Computed values

Calculations on BNTe3 (P321) with r²SCAN+rVV10 yield a formation energy of -0.5 eV per atom.

Calculations on rhombohedral Ag2Au3In (R32) with DFT (r2SCAN) yield a magnetic moment of 0.0 μB per atom.

With DFT (r2SCAN), we obtain for orthorhombic LiY2Mg2AlB12 (Pmc21) a bulk modulus of 167 GPa.

Calculations on famatinite-type InGa3N4 (carriers: electrons) with PBEsol, with HSE06's band energies yield an acoustic phonons' share of the electrons' resistance, to the nearest 5% of 10 % and an electrons' density-of-states mass on HSE06's bands of 0.16 mₑ.

Calculations on wurtzite-derived BeCN2 with hybrid DFT (HSE06) yield a magnetic moment of 0.0 μB per atom.

Calculations on Tl2Te2O7 (P1) with DFT (r2SCAN) yield a magnetic moment of 0.0 μB per atom.

Calculations on rhombohedral SrCa3Al6O12 (R3m) with DFT (r2SCAN) yield a shear modulus of 30 GPa and a Young's modulus of 75 GPa.

Calculations on orthorhombic Sb2O3 (Iba2) with DFT (LDA) yield a computed least direct gap of 2.08 eV. In experiments on Sb2O3 (Pccn), the optical gap is 3.32 eV (taking the transition as direct, at an unstated temperature, by diffuse reflectance, on a powder).

With r²SCAN, harmonic, we obtain for hexagonal YZn5 (P6/mmm) a top of the phonon spectrum by r2SCAN of 270 cm⁻¹, a lowest phonon among the waves that double the cell (negative if imaginary) by r2SCAN of 46 cm⁻¹, a ratio of the lowest phonon gap's upper edge to its lower (1 if there is no gap) by r2SCAN of 1, a root-mean-square displacement of Zn along one axis at 0 K by r2SCAN of 0.0462 Å, a mean frequency of Zn's vibrations by r2SCAN of 144 cm⁻¹ and a mean force constant of Zn by r2SCAN of 91 N/m.

With r²SCAN+U, we obtain for Ta3V5O15 (P-1) a density of 6.80 g/cm³ and an energy above competing phases of 28 meV/atom.

Calculations on trigonal MgPb4 (P-3m1) with r²SCAN+rVV10 yield a density of 9.90 g/cm³, an energy above competing phases of 42 meV/atom, a cohesive energy of 2.85 eV/atom and a states at Fermi level of 0.53 per eV per atom.

With DFT (r2SCAN), we obtain for the (111) surface of CaRe2O8 (P213) a surface energy of 0.2 J/m².

With r²SCAN+U+rVV10, we obtain for infinite-layer CaCuO2 a computed band gap of 0.8 eV. Experiment gives it a band gap of 1.5 eV.

With r²SCAN+DMFT at 600 K with no U on the anions, we obtain for inverse trirutile Cr2TeO6 a photon energy at which an insulator's absorption reaches 5 per μm by DMFT of 2.4 eV, a solar absorptance of an insulator's 200 nm film by DMFT of 36 %, an absorption coefficient at 633 nm by DMFT of 2.8 per μm, a reflectance at 633 nm by DMFT of 18 % and a gap of the paramagnet in DMFT's optics of 1.2 eV.

With DFT (PBEsol), we obtain for hexagonal TbCuGeH2 (P63/mmc) a volume of 11 Å³ per atom.

With r²SCAN+rVV10, we obtain for the (011) face of orthorhombic KLiC2 (Pnma) a surface energy of 0.5 J/m².

With r²SCAN+U, we obtain for orthorhombic CuRhO2 (Pmna) a bulk modulus of 170 GPa.

With r²SCAN+rVV10, we obtain for tetragonal BeSeO4 (I-4) a magnetic moment of 0.0 μB per atom.

Calculations on triclinic WO3 (P-1) with DFT (r2SCAN) yield a magnetic moment of 0.0 μB per atom.

With DFT (r2SCAN), we obtain for V3Ru5CuGe (R-3m) a formation energy of -0.3 eV per atom.

With DFT (r2SCAN), we obtain for α-Ga a magnetic moment of 0.0 μB per atom.

Calculations on cristobalite-type BPO4 (I-4) (temperature: 300) with DFT (r2SCAN) yield a lattice thermal conductivity in its best direction at 300 K by the Boltzmann equation in r2SCAN of 57.95 W/(m K), a mean lattice thermal conductivity with one isotope of each element at 300 K by the Boltzmann equation in r2SCAN of 55.41 W/(m K), a share of the heat-carrying phonons' scattering that is by four-phonon collisions at 300 K by the Boltzmann equation in r2SCAN of 7.4 %, a free path beyond which half of the heat is carried at 300 K by the Boltzmann equation in r2SCAN of 53.2 nm, a lattice thermal conductivity along a at 300 K by the Boltzmann equation in r2SCAN of 57.95 W/(m K) and a lattice thermal conductivity along b at 300 K by the Boltzmann equation in r2SCAN of 57.95 W/(m K).

With DFT (r2SCAN), we obtain for the (112) face of orthorhombic HfTaPS (Imm2) a surface energy of 1.9 J/m².

With DFT (r2SCAN), we obtain for tetragonal Ca5Ga2O3N2 (I4/mmm) a shear modulus of 69 GPa and a Young's modulus of 169 GPa.